With r2SCAN, we obtain for Mg4Al3O (R-3m) a ΔE_f of -0.7 eV/atom. With r2SCAN+U, we obtain for CuAg2O4 (P21) a net spin moment of 0.0 μ_B/atom. Calculations on the (201) surface of Rb2Mo3O10 (C2/c) with r2SCAN yield a surface energy of 0.3 J m⁻². With r2SCAN, we obtain for MnTa2NbS6 (P-1) a K_0 of 66 GPa. Calculations on BaPb3Fe2Nb2O12 (P42nm) with PBEsol, on the structure from r2SCAN+U yield an optical dielectric constant ε_∞ (PBEsol) of 7.74. Calculations on a (001) slab of PtMgO3 (C2/m) with r2SCAN yield a surface energy of 1.0 J m⁻². Calculations on BeScAsS (P3m1) (temperature: 300, grain: 20) with Boltzmann equation in r2SCAN+rVV10 yield an orientation-averaged phonon thermal conductivity at 300 K from r²SCAN Boltzmann transport calculations of 18.55 W/mK, a 300 K lattice thermal conductivity (LTC) in the lowest-κ direction from r2SCAN Boltzmann transport calculations of 16.98 W/mK, a ratio of maximum to minimum directional lattice thermal conductivity at 300 K from the Boltzmann transport equation with the r2SCAN functional of 1.14, a r2SCAN Boltzmann-equation mean phonon linewidth relative to frequency at 300 K of 0.76 %, a Wigner coherence term as a fraction of the total lattice thermal conductivity at 300 K (r2SCAN, Boltzmann transport) of 0.41 % and a mean phonon thermal conductivity κ_ph at 300 K and 20 nm grain size calculated using r2SCAN with van der Waals corrections of 5.3 W/mK. Calculations on TiMoSb3 (P-4c2) with r2SCAN yield a K_0 of 112 GPa. Calculations on aluminum orthovanadate (Cmm2) (temperature: 300) with HSE06 yield a HSE06 BTE lattice thermal conductivity κ_L in the best-conducting direction at 300 K of 19.13 W/mK, an orientation-averaged phonon thermal conductivity at 300 K excluding phonon-isotope scattering (BTE with the HSE06 hybrid functional) of 15.11 W/mK, a relative contribution of four-phonon processes to the scattering of heat-carrying modes at 300 K, from the Boltzmann transport equation with HSE06 of 7.4 %, a phonon mean free path at 50% cumulative lattice thermal conductivity at 300 K (BTE, HSE06) of 22.8 nm, an a-axis lattice thermal conductivity at 300 K (BTE, HSE06) of 10.85 W/mK and a lattice contribution to the thermal conductivity along b at 300 K (Boltzmann transport, HSE06 hybrid functional) of 19.13 W/mK. Calculations on P2S3 (Pnn2) (temperature: 300) with r2SCAN+rVV10 yield a lattice thermal conductivity along the most conductive direction at 300 K (dispersion-corrected r2SCAN) of 7.4 W/mK, a directionally averaged lattice thermal conductivity κ_l at 300 K for a monoisotopic composition (Peierls–Boltzmann equation, r2SCAN) of 3.84 W/mK, a relative weight of four-phonon processes in the scattering of heat-conducting phonons at 300 K (r2SCAN Boltzmann transport) of 9.0 %, a cutoff MFP giving half of the total lattice thermal conductivity at 300 K by the BTE with the r2SCAN meta-GGA of 12.3 nm, a lattice thermal cond. κ_latt ∥ b (T = 300 K, r2SCAN, Boltzmann eq.) of 0.59 W/mK and a c-axis phonon thermal conductivity κ_ph at T = 300 K (Boltzmann transport equation, r²SCAN meta-GGA) of 3.48 W/mK. With r2SCAN+rVV10, we obtain for Ga3Ir3NbTa2Li3 (P3m1) an elastic shear modulus of 94 GPa and a Young's modulus of elasticity of 243 GPa. Calculations on alpha-zinc thioaluminate with DD-RSH-CAM with spin-orbit coupling yield a computed electronic band gap of 3.9 eV. When ZnAl2S4 (Fd-3m) is measured, the band gap is 3.42 eV (spinel). With r2SCAN+rVV10, we obtain for ordered Sn0.75Ge0.25 (P-4m2) a theoretical density of 5.63 g/cm³, an E_compound − E_competing phases of 39 meV per atom, an atomisation energy per atom of 3.58 eV/atom and a density of states at the Fermi energy of 0.04 per eV per atom. With r2SCAN, we obtain for magnesium hydride (Pa-3) a ΔE_f of -0.2 eV/atom. When MgH2 (rutile-type, P42/mnm) is measured, the formation enthalpy is -75 kJ/mol (from dissociation enthalpy, standard pressure). With r2SCAN+rVV10, we obtain for Pr2O2S (P63/mmc) a theoretical density of 5.99 g/cm³ and an E_compound − E_competing phases of 25 meV per atom. Experiment gives Pr2O2S (hexagonal, P-3m1) a density of 6.16 g/cm³. Calculations on ZrScAcBaO6 (P1) with r2SCAN yield a ΔE_f of -3.7 eV/atom. Calculations on Hg3S2O7 (P1) with r2SCAN+D4 yield a net spin moment of 0.0 μ_B/atom. Calculations on Hf2(BO4)(PO4) (I-4m2) with r2SCAN yield a ΔE_f of -3.1 eV/atom. With r2SCAN+rVV10, we obtain for cubic antiperovskite SnBa3O a width of the spectral range with hyperbolic behavior of 0.00 eV, a chroma in the L*a*b* color space of 8, a color coordinate L* of 69, a CIE a* of -2, a b* of 8 and a flat-surface solar absorptance of 62 %. With r2SCAN, we obtain for Be4CoB (R3m) a theoretical density of 4.01 g/cm³ and an atomisation energy per atom of 4.57 eV/atom. With HSE06, we obtain for Mn6TeO12 (R-3) (temperature: 300) a relative contribution of four-phonon processes to the scattering of heat-carrying modes at 300 K, from the Boltzmann transport equation with HSE06 of 15.8 % and a phonon mean free path at 50% cumulative lattice thermal conductivity at 300 K (BTE, HSE06) of 39.7 nm. With r2SCAN, we obtain for TiMn2Ge (Fm-3m) a ΔE_f of -0.3 eV/atom. With r2SCAN+U, we obtain for copper(I) perrhenate (I-4) an elastic shear modulus of 2 GPa and a Young's modulus of elasticity of 5 GPa. Calculations on La2Ba2NaAsS4 (C2/m) (carriers: holes) with HSE06 yield a m_h* in the lightest direction (HSE06) of 0.48 m₀, a largest eigenvalue of the HSE06 hole effective mass tensor of 8.42 m₀, an assured m*_DOS,h (HSE06) of 1.70 m₀, a valence-band N_v*K* at the HSE06 level of 1.9, an assured HSE06 complexity factor for holes of 1.8 and a minimum same-k energy spacing between the topmost valence band and the next near the valence band maximum in HSE06 of 0.59 eV. With r2SCAN+D4, we obtain for Nb2ZrTe6 (P-31m) a cell volume per atom of 29 Å³/atom. With Boltzmann equation in r2SCAN+U, we obtain for α-vanadium oxysulfate (P4/n) (temperature: 300) an average frequency-normalised phonon broadening at 300 K at the r2SCAN+U level of 1.4 % and a wave-like tunneling fraction of the lattice thermal conductivity at 300 K from the Boltzmann transport equation with r2SCAN+U of 2.99 %. With Boltzmann equation in r2SCAN+rVV10, we obtain for KNaAl2Sb8 (Pmn21) (temperature: 300) an orientation-averaged phonon thermal conductivity at 300 K from r²SCAN Boltzmann transport calculations of 0.88 W/mK, a 300 K lattice thermal conductivity (LTC) in the lowest-κ direction from r2SCAN Boltzmann transport calculations of 0.44 W/mK, a ratio of maximum to minimum directional lattice thermal conductivity at 300 K from the Boltzmann transport equation with the r2SCAN functional of 3.89, a r2SCAN Boltzmann-equation mean phonon linewidth relative to frequency at 300 K of 2.91 % and a Wigner coherence term as a fraction of the total lattice thermal conductivity at 300 K (r2SCAN, Boltzmann transport) of 11.35 %. With r2SCAN+rVV10, we obtain for karrooite (magnesium dititanate) (Cmcm) a ΔE_f of -3.3 eV/atom. Experiment gives it a formation enthalpy of -2509 kJ/mol, or -3.251 eV/atom (298 K, NIST-JANAF thermochemical tables). Calculations on V2FeK2O7 (P-421m) with r2SCAN+U yield a ΔE_f of -2.3 eV/atom. Calculations on ordered ZnSe0.25S0.75 (R3m) with HSE06 yield a HSE06 BTE lattice thermal conductivity κ_L in the best-conducting direction at 300 K of 19.02 W/mK. With PBEsol, we obtain for distorted rutile molybdenum dioxide a cell volume per atom of 11 Å³/atom. Measurements on it find a volume of 10.83 Å³/atom (diffraction). Calculations on zirconium nickel tin (P63mc) (temperature: 300) with Boltzmann equation in PET-MAD, on a structure that the potential relaxed and DFT didn't yield a Tr(κ_L)/3 at 300 K (BTE, ML interatomic potential) of 8.30 W/mK, a largest eigenvalue of the κ_l tensor at 300 K (MLIP + BTE) of 9.10 W/mK, a Boltzmann-transport lattice thermal conductivity κ_l along the poorest-conducting direction at 300 K from a machine-learned force field of 7.91 W/mK, a highest-to-lowest directional ratio of lattice thermal conductivity κ_l at 300 K obtained by solving the BTE with a machine learning potential (MLP) of 1.15, an isotopically pure mean κ_L at 300 K (MLIP, BTE) of 8.69 W/mK and an average phonon linewidth as a percentage of frequency at 300 K from a BTE calculation with a machine learning potential (MLP) of 0.73 %. Experiment gives ZrNiSn (half-Heusler, F-43m) a thermal conductivity of 11.14 W/(m K) (298 K).